Calculated properties

Calculations on the (110) surface plane of AgCoAl (I4mm) (12.2 Å film) with DFT (LDA) yield a theoretical band gap Eg of 0.0 eV.
Calculations on a sheet of HfSe2 (P63/mmc) (3 layers) with DFT-PBE yield an IP of 5.9 eV.
With DFT-PBE, we obtain for the (001) surface of stishovite (SiO2) (P42/mnm) (6.7 Å film) a specific surface energy of 2.7 J/m2. In experiments on SiO2 (amorphous), the mean surface energy is 0.259 J/m² (296 K, surface in air, HF solution calorimetry).
With DFT-PBEsol, we obtain for 3C-carborundum (remark: doubtful) a mixing energy relative to C and Si in the Fd-3m structure of -271.8 meV/atom.
With DFT (LDA), we obtain for RuGa3 (P42/mnm) a theoretical width of the largest electronic gap close to EF of 0.313 eV and a theoretical gap between the highest occupied and lowest unoccupied levels of 0.313 eV.
Calculations on AlGaAs2 (P3m1) with GFN1-xTB (tight binding) yield a volume of 23 Å³/atom.
Calculations on the (11-20) surface plane of aluminum trihydride (R-3c) (4.5 Å film) with r2SCAN+D3(BJ) yield a theoretical minimum vertical band gap of 3.637 eV. In experiments on bulk AlH3 (R-3c), the optical gap is 3.72 eV (powder, UV-vis diffuse reflectance absorption edge).
Calculations on the (001) surface plane of Ge2Si3 (C2/m) (5.3 Å film, hydrogen-capped) with DFT-r2SCAN yield a conduction band minimum below the vacuum level of 3.0 eV.
Calculations on the (110) surface plane of hawleyite (cadmium monosulfide) (8.3 Å film) with PET-OMat-S (machine-learned potential) yield a specific surface energy of 0.3 J/m2.
Calculations on the (11-20) surface plane of CoCu2 (P-3m1) (6.2 Å film) with PW91 yield an electron work function of 4.5 eV.
With PBE+D3(BJ), we obtain for a Bi_Se center (site 1 of 4) in TiMoS2Se2 (P3m1) (1 in 12) a density of states within about 0.4 eV of the Fermi energy of 0.401 states/eV per atom.
With DFT-PBE, we obtain for a two-dimensional crystal of Al3Se2S a conduction band minimum below the vacuum level of 3.9 eV.
Calculations on a Ge_Ga center (site 4 of 4) in Ga2BP3 (Pm) (1 in 8) with PET-OMAD-S (machine-learned potential) yield a substitution energy E_sub of 0.7 eV.
With DFT (LDA), we obtain for a two-dimensional crystal of VPBr (P63mc) (1 layer) (remark: doubtful) an electron work function of 4.2 eV.
With DFT-PBE, we obtain for MoNiP (P-62m) a density of states within about 0.4 eV of the Fermi energy of 0.682 states/eV per atom.
With DFT-PBEsol, we obtain for the (110) surface plane of Mo2Pt3Pd (Pmm2) (4.5 Å film) a specific surface energy of 2.2 J/m2.